Simulation summary

| formula | symmetry | case | expt. | functional | remark | result |
|---|---|---|---|---|---|---|
| NaLa2NbO6 | R3 | - | - | optB88-vdW | - | average volume per atom 14.3 Å^3/atom |
| RbMgCuSe2 | P2/c | fixed KMgCuSe2 cell | - | PBEsol | without LO-TO splitting | top zone-centre optical mode 337 cm-1 |
| WAlO4 | P21/c | - | WAlO4 (C2/m): volume = 9.78 Å³/atom (diffraction) | PET-OMAD-S (machine-learned potential) | - | average volume per atom 10.1 Å^3/atom |
| L12 AuAg3 | Pm-3m | - | - | rev-vdW-DF2 | - | average volume per atom 17.5 Å^3/atom |